Computed values

| crystal | space group | case | method | remark | result | observed |
|---|---|---|---|---|---|---|
| MoRh4Pt4 | I4/mmm, No. 139 | (1 0 0) surface plane, thickness t = 8.2 Å | r²SCAN | - | mean nearest-neighbour (NN) spacing 2.649 Å; slab thickness d between the centres of the outermost atoms 6.746 Å; shortest interatomic distance d_min 2.603 Å | - |
| Y3InO | P63/mmc, No. 194 | yttrium-site lanthanum (La_Y), x_La = 16.7% | AM05 | - | D(E) averaged from about 0.4 eV below to about 0.4 eV above EF 0.842 states/eV per atom | - |
| CuBO2 | I-42d, No. 122 | (1 1 0) surface plane, thickness t = 12.2 Å | HISS | - | IP 6.40 eV | - |
| HfGaAl2 | I4/mmm, No. 139 | neutral gallium-on-aluminum antisite defect (Ga_Al), simulation box of 36 atoms | HSE | - | D(E) averaged from about 0.4 eV below to about 0.4 eV above EF 0.242 states/eV per atom | - |
| CaCu4As2 | P42/mnm | - | r²SCAN | - | computed electronic band gap 0.00 eV | - |
| wolframite-type GaTaO4 | P2/c, No. 13 | gallium-site silver (Ag_Ga), substituted fraction x = 1/4 | SCAN0 | doubtful | computed largest Eg near the Fermi energy 2.862 eV | undoped GaTaO4 (P2/c): band gap = 4.61 eV (powder, diffuse reflectance) |
| MoTe2 | P-6m2, No. 187 | two-dimensional (2D) nanosheet, 4 layers thick | HSE12 | - | electron affinity (EA) 3.65 eV | MoTe2 (P63/mmc): electron affinity = 4.14 eV (film, 5.6 nm, UPS valence edge combined with the Tauc gap) |
| SiN2 | Pa-3, No. 205 | silicon-site arsenic (As_Si), substituted fraction x = 1/8 | r²SCAN | doubtful | substitution energy E_sub 6.10 eV | - |
| Sn2PtS6 | C2/m, No. 12 | two-dimensional (2D) nanosheet, 1 monolayer | r²SCAN+D3(BJ) | - | me* 0.75 mₑ | - |
| PtAg2Cu3 | R3m, No. 160 | (11-20) surface plane, thickness t = 8.1 Å | HSE | - | vacuum work function 4.30 eV | - |
| ordered Zr0.5Ti0.5PdCuIn | P-4m2, No. 115 | zirconium-site hafnium (Hf_Zr), substituted fraction x = 1/4 | MACE-MPA-0 (machine-learned potential) | - | substitution energy E_sub 0.12 eV | - |
| Ca2CdAs2 | Cmc21, No. 36 | (1 0 0) surface plane, thickness t = 8.6 Å | r²SCAN | - | computed Eg (direct) 0.907 eV | bulk Ca2CdAs2 (Cmc21): band gap = 1.0 eV (UV/vis absorption) |
| CsAu2P | Cmcm | - | BLYP | - | me* 0.23 mₑ | - |
| In3BiSSeTe4 | Cm, No. 8 | - | rVV10 | - | formation enthalpy -0.30 eV atom⁻¹ | - |
| ordered In0.25Ga0.75As | P3m1, No. 156 | neutral indium vacancy (V_In), simulation box of 32 atoms | r²SCAN | - | computed highest occupied to lowest unoccupied eigenvalue gap 0.000 eV | - |
| Rh4BiP3S4 | R3, No. 146 | - | SCAN+rVV10 | doubtful | me* 0.56 mₑ | - |
| Mg2Cr2O7 | - | (110)-cut slab, approximately 15 Å thick, indexed in the unit cell of the ordered structure | GGA-PBEsol | - | net magnetization 0.18 μ_B/atom | - |
| MgZrRhIn | F-43m, No. 216 | zirconium-site hafnium (Hf_Zr), substituted fraction x = 1/16 | GGA-PBEsol | - | substitution energy E_sub 0.25 eV | - |
| MoSi2-type OsAl2 | - | (0 0 1) surface plane, thickness t = 8.3 Å | r²SCAN | - | vacuum work function 3.02 eV | - |
| PdIn | Pm-3m | Ga substituting for Pd, 1 in 16 | MS0 | - | D(E) averaged from about 0.4 eV below to about 0.4 eV above EF 0.327 states/eV per atom | - |
| CaNiGa2 | Cmcm, No. 63 | (1 1 0) surface plane, thickness t = 11.2 Å | vdW-DF | - | D(E) averaged from about 0.2 eV below to about 0.2 eV above EF 0.521 states/eV per atom | - |
| Ba2ScP2 | C2/c, No. 15 | neutral phosphorus vacancy (V_P), 30-atom simulation cell, with respect to the elemental phases | BLYP | doubtful: it includes the strain energy of another functional's geometry | formation energy 4.35 eV | - |
| MgCo2BiO6 | R3 | neutral Co-on-Mg antisite, 40-atom cell | r²SCAN+rVV10 | doubtful: the run may have ended in a false, metastable or unconverged electronic or spin state | D(E) averaged from about 0.4 eV below to about 0.4 eV above EF 0.386 states/eV per atom; spin polarisation near the Fermi level -24.80 %; M_tot per cell 15.4 μB | - |
| chalcopyrite CdSnP2 | I-42d, No. 122 | tin-site molybdenum (Mo_Sn), substituted fraction x = 1/8 | GAM | - | substitution energy E_sub 1.59 eV | - |
| AmCl3 | P63/m, No. 176 | (10-10) surface plane, thickness t = 12.7 Å | PBEsol+SOC | doubtful | D(E) averaged from about 0.2 eV below to about 0.2 eV above EF 1.573 states/eV per atom | - |
| RhSnTe | P21/c, No. 14 | (0 1 0) surface plane, thickness t = 9.9 Å | r²SCAN | - | mean nearest-neighbour (NN) spacing 2.581 Å; slab thickness d between the centres of the outermost atoms 8.732 Å; shortest interatomic distance d_min 2.505 Å | - |
| ordered HfS0.5Se1.5 | P2/m, No. 10 | - | PET-OMat-S+D3(BJ) (machine-learned potential) | - | mean atomic volume 23.7 Å³ per atom | - |
| OsBiSe | P21/c, No. 14 | (0 1 0) surface plane, thickness t = 12.8 Å | HISS | - | IP 4.88 eV | - |
| TaW3 | P4/mmm, No. 123 | tungsten-site titanium (Ti_W) (next to 8 W), substituted fraction x = 1/24 | HSEsol | - | D(E) averaged from about 0.4 eV below to about 0.4 eV above EF 0.376 states/eV per atom | - |
| Al5P2Sb3 | I-4m2 | (100) surface, 6.2 Å film | r²SCAN | doubtful | vacuum work function 4.98 eV | - |
| Ti2FeIr | Fm-3m, No. 225 | (1 1 0) surface plane, thickness t = 6.4 Å | GGA-PBEsol | - | net magnetization 0.03 μ_B/atom | - |
| Cs4CrSe2S2 | C2, No. 5 | - | vdW-DF2 | - | net magnetization 0.22 μ_B/atom | - |